With SG4, we obtain for Heusler TiFe2Sn a bulk modulus B of 206 GPa.
With optPBE-vdW, we obtain for Ba3SrCu4O8 [Cm] a formation energy per atom of -1.9 eV per atom.
Calculations on rocksalt GaTe (+1% strain along [110], no Poisson relaxation) with HSE06 yield a DOS near EF (about ±0.2 eV) of 0.393 states/eV per atom and a Fermi-surface average of vF of 11.48 10⁵ m/s.
Calculations on Ge2SeTe [Pmn21] (+2.4% biaxial strain in the (010) plane) with GW (G0W0@HSE06) yield a theoretical E_gap of 1.2 eV.
Calculations on SnHg2STe2 [Imm2] with PBEsol yield a DOS near EF (about ±0.2 eV) of 0.306 states/eV per atom.
Calculations on CoPdNi4 [C2/m] (-1.5% [100] uniaxial strain) with r2SCAN yield a V/N of 11 Å^3/atom.
Calculations on Ta2WRu4Co [C2/m] with r2SCAN yield a ρ of 14.43 g/cm^3, a mean nearest-neighbour distance of 2.710 angstrom, a length of lattice vector a of 7.514 angstrom, a b of 7.871 angstrom, a unit cell dimension c of 5.421 angstrom and a lattice angle β of the conventional cell of 133.6 °.
With AK13, we obtain for Ag15P4S16Cl3 [I-43d] (+3% biaxial strain in the (110) plane, other dimensions held) a theoretical E_gap of 2.5 eV.
Calculations on K2CrSiO5 [Pmmn] with PBE+U yield a magnetic moment of 0.2 μB/atom.
With DD-r²SCANH, we obtain for ilmenite-type MgGeO3 [R-3] (-1% uniaxial strain along [0001]) a theoretical E_gap of 7.6 eV. In experiments on unstrained MgGeO3 (Pbca), the optical gap is 5.68 eV (polycrystal, 295 K, diffuse reflectance).
With PBEsol, we obtain for LaY3Ag2 [P4/mmm] (+1.2% [110] uniaxial strain) a DOS near EF (about ±0.2 eV) of 1.143 states/eV per atom, an energy difference ΔE with respect to the unstrained lattice of 0.775 meV/atom and a uniaxial stress (+ tensile, − compressive) of 0.766 GPa.
With HSE06, we obtain for NbAg5 [P4/mmm] (at the lattice parameters of ZrAg5) a DOS near EF (about ±0.2 eV) of 0.487 states/eV per atom.
With mBEEF, we obtain for RbGeBi [P6_3mc] a V/N of 37 Å^3/atom.
With HSE06, we obtain for In5GaP4Sb2 [Pmm2] a theoretical minimum direct band gap of 0.562 eV.
Calculations on BeK2F4 [I-42m] with r2SCAN yield a V/N of 17 Å^3/atom. Experimentally, BeK2F4 (Pnma) has a volume of 14.41 Å³/atom (diffraction).
Calculations on Li3SbO4 [I4/mmm] with LAK (remark: doubtful: it includes the strain energy of another functional's geometry) yield a formation energy per atom of -2.1 eV per atom.
With optB86b-vdW, we obtain for tetragonal CHN [I4mm] (P = 4 GPa) (remark: doubtful) a direction-averaged hole mass mh (harmonic mean) of 1.902 mₑ.
With r2SCAN, we obtain for In2AlSe4 [I-4] (-1.5% biaxial strain in the (001) plane) a strain perpendicular to the (001) plane of 2.322 %.
With r2SCAN, we obtain for TiRuNi2Ge2 [P4mm] a bulk modulus B of 189 GPa.
Calculations on 1:2 ordered perovskite Ba3CoNb2O9 with AM05 yield a DOS near EF (about ±0.4 eV) of 0.223 states/eV per atom, a near-EF spin polarization of -96.70 % and a maximum atom-resolved spin moment of 2.541 μB. As measured, it has an ordered moment of 0.97 μB (for Co, 0.24 K, neutron powder diffraction).
Calculations on YSc2InAs [P4/mmm] with BLYP yield a DOS near EF (about ±0.2 eV) of 0.562 states/eV per atom.
With HSE06, we obtain for CaGd3Se4 [Cmmm] (remark: not the ground state) a V/N of 25 Å^3/atom.
With HSE06, we obtain for Mg3HgZn4Se8 [P3m1] a theoretical minimum direct band gap of 1.542 eV and a direction-averaged hole mass mh (harmonic mean) of 0.427 mₑ.
With HSE06, we obtain for Li8TiSnO8 [Amm2] a theoretical minimum direct band gap of 5.285 eV.
With HSE06, we obtain for anti-CdI2-type Ti2O (+1% [0001] uniaxial strain) a DOS near EF (about ±0.2 eV) of 0.230 states/eV per atom and a Fermi-surface average of vF of 5.997 10⁵ m/s.
Calculations on Cs2BaO2 [P-1] with SCAN+rVV10 (remark: doubtful: it includes the strain energy of another functional's geometry) yield a formation energy per atom of -1.8 eV per atom.
Calculations on Co3IrGe4 [C2/m] with PBEsol yield a Debye temperature from elastic wave velocities of 389.0 K.
With SevenNet-l3i5 (machine-learned potential), we obtain for LaAuCu2 [Cmcm] a modulus of rigidity (Hill average) of 20.83 GPa, an isotropic Young's modulus in the Voigt–Reuss–Hill (VRH) scheme of 58.01 GPa, a relative energy E_rel (reference: Amm2 structure) of -12.58 meV/atom, a Hill-averaged Poisson ratio of 0.393, a longitudinal sound speed in the polycrystalline material of 3.466 km s⁻¹ and a transverse elastic wave velocity in the polycrystal of 1.456 km s⁻¹.
With r2SCAN, we obtain for Cr3C2 [Cmcm] ((001) plane strained biaxially by +2%) a theoretical E_gap of 0.0 eV. In the lab, unstrained Cr3C2 (Pnma) shows a band gap of 0 eV (metallic, no gap).
Calculations on Sn3SeTe2 [I4/mmm] with PBEsol yield a lowest zone-center optical phonon frequency (negative if imaginary) of -43.27 cm⁻¹.
With r2SCAN, we obtain for Cu3BiTe4 [C2/m] a V/N of 25 Å^3/atom.
With PBEsol, we obtain for Sr2MnF6 [Cmce] a maximum atom-resolved spin moment of 4.446 μB.